We ran HSE06 on Ni₂RhLu₃ [P4/mmm] (remark: doubtful: a missing or small moment may come from starting with too little spin, or none) and found that its mean atomic volume is 18.3 Å3/atom.
When Mg₃BN₃ [P4/mmm] ((001) in-plane biaxial strain of -1.5%) is calculated with r2SCAN0, the mean atomic volume is 10.2 Å3/atom. Measurements on unstrained Mg3BN3 (P63/mmc) find a volume of 12.46 Å³/atom (diffraction).
When MgZn3Se4 [R3m] is calculated with AM05, the mean atomic volume is 24.2 Å3/atom.
We ran PET-OMat-S (machine-learned potential) on L10 PtFe [P4/mmm] and found that its mean atomic volume is 14.0 Å3/atom. In experiments on it, the volume is 13.70 Å³/atom (diffraction).
We ran r2SCAN+D3(BJ) on Y2AsPSe8 [C2] and found that its mean atomic volume is 26.4 Å3/atom.
When AgH [P63/mmc] is calculated with HISS, the mean atomic volume is 10.6 Å3/atom.
When NbIrP [P-62m] is calculated with PET-MAD-S 1.6 (machine-learned potential), the mean atomic volume is 14.6 Å3/atom.
We ran PBEsol on NaCaAt3 [P63/mmc] (at 2 GPa) and found that its mean atomic volume is 40.3 Å3/atom.
We ran PBEsol on Ga₄InSb₃Te₃ [Pmm2] and found that its mean atomic volume is 31.2 Å3/atom.
When Hf₂AsTe₂ [C2/m] is calculated with rVV10, the mean atomic volume is 26.6 Å3/atom.
We ran rVV10 on Pt₂WSSe₅ [P3m1] and found that its mean atomic volume is 21.8 Å3/atom.
When NiMn₂Cr [Fm3̄m] is calculated with OFR2 (remark: doubtful), the mean atomic volume is 11.8 Å3/atom.
When In₄SiGeS₂Te₄ [Amm2] (pressurized to 1 GPa) is calculated with PBEsol, the mean atomic volume is 25.1 Å3/atom.
We ran r2SCAN on Tl₂PdF₆ [Fm3̄m] (-0.75% axial strain in the [110] direction) and found that its mean atomic volume is 17.3 Å3/atom.
We ran SG4 on TeO₃ [Pnna] and found that its mean atomic volume is 13.2 Å3/atom. When TeO3 (R-3c) is measured, the volume is 11.35 Å³/atom (diffraction).
When Bi₂ZnCaSr [Cmc2₁] is calculated with r2SCAN, the mean atomic volume is 31.4 Å3/atom.
We ran HSE06 on V2WMo [Fm-3m] (at 1.5 GPa) and found that its mean atomic volume is 14.1 Å3/atom.
When Sn₂Ir₂Ag [P3̄m1] is calculated with r2SCAN+SOC, the mean atomic volume is 19.0 Å3/atom.
We ran HSE06 on SnGe₅C₂ [R3m] ((0001) in-plane biaxial strain of -1.5%) and found that its mean atomic volume is 18.1 Å3/atom.
We ran r2SCAN+D3(BJ)+SOC on tetragonal AgCsCl₂ and found that its mean atomic volume is 30.8 Å3/atom. In experiments on AgCsCl2 (Cmcm), the volume is 29.84 Å³/atom (diffraction).
When Ti₂TaS₅Se [P3m1] is calculated with HSE06+D3(BJ), the mean atomic volume is 18.4 Å3/atom.
When Ca3PbF8 [Pm-3m] (-0.8% biaxial strain in the (001) plane) is calculated with PET-OMAD-S (machine-learned potential), the mean atomic volume is 14.1 Å3/atom.
When Ca₂Sr₂P₂S [I4/mmm] is calculated with PBEsol, the mean atomic volume is 28.4 Å3/atom.
When Ba4Cd2Sb3P [Cm] is calculated with r2SCAN, the mean atomic volume is 36.5 Å3/atom.
We ran HSE06 on Al₂MgSe₄ [I4̄2m] ((001) in-plane biaxial strain of +3%) and found that its mean atomic volume is 26.2 Å3/atom.
We ran r2SCAN on SrCo2Sn2 [I4/mmm] and found that its mean atomic volume is 20.9 Å3/atom.
We ran PBEsol on ZnCeLaCa [I4/mmm] and found that its mean atomic volume is 30.2 Å3/atom.
When GeSi2C3 [Cm] (+2% biaxial strain in the (001) plane) is calculated with GFN1-xTB (tight binding), the mean atomic volume is 12.3 Å3/atom.
When PtRuMoTi [Pmmm] is calculated with r2SCAN+SOC, the mean atomic volume is 14.9 Å3/atom.
When InGaZnO4 [R3m] (+1% uniaxial strain along [0001]) is calculated with PBEsol, the mean atomic volume is 11.7 Å3/atom.
When Al₂Zr [P6/mmm] (-1.5% axial strain in the [11̄00] direction) is calculated with SCAN, the mean atomic volume is 17.8 Å3/atom.
We ran r2SCAN on TlK₂CsF₄ [Cm] and found that its mean atomic volume is 22.3 Å3/atom.